DFT results

At the DFT-r2SCAN level, CeScGe (space group I4/mmm) shows a cell volume per atom of 25.2 A^3/atom.
According to DFT-r2SCAN, Ni$_{6}$TiZn$_{3}$ (space group No. 11) has a cell volume per atom of 11.6 A^3/atom.
According to r2SCAN+rVV10, Nd2USe5 (space group Pnma) has a cell volume per atom of 25.6 A^3/atom.
At the r2SCAN+rVV10 level, CdCl$_{6}$Rb$_{2}$Zn (space group No. 148) shows a cell volume per atom of 25.5 A^3/atom.
According to DFT-r2SCAN, YZrNi4 (space group F-43m) has a cell volume per atom of 14.4 A^3/atom.
Experiment gives C2H8Cl2MnN4O2 (Iba2) a volume of 11.13 Å³/atom (295 K, diffraction). According to r2SCAN+rVV10, C$_{2}$H$_{8}$Cl$_{2}$MnN$_{4}$O$_{2}$ (space group No. 45) has a cell volume per atom of 10.5 A^3/atom.
According to DFT-r2SCAN, Pr4CuO7 (space group C2/m) has a cell volume per atom of 14.8 A^3/atom.
According to r2SCAN+rVV10, AsClS (space group No. 14) has a cell volume per atom of 24.7 A^3/atom.
At the DFT-r2SCAN level, Ir$_{2}$Mg$_{6}$Pt (space group No. 164) shows a cell volume per atom of 16.5 A^3/atom.
According to DFT-r2SCAN, Mg8Pt2In (space group C2/m) has a cell volume per atom of 21.2 A^3/atom.
According to DFT-r2SCAN, BiInO$_{6}$Sr$_{2}$ (space group No. 14) has a cell volume per atom of 14.2 A^3/atom.
According to DFT-r2SCAN, AgAu$_{15}$Mg$_{4}$ (space group No. 123) has a cell volume per atom of 17.3 A^3/atom.